How well do first-principles methods describe Ag2PS3 (P212121)?

### Volume
| source | value | notes |
|---|---|---|
| hybrid DFT (HSE06) | 22.54 Å³/atom | calculated |
| DFT (r2SCAN) | 20.61 Å³/atom | calculated |
| experiment | 20.21 Å³/atom | diffraction |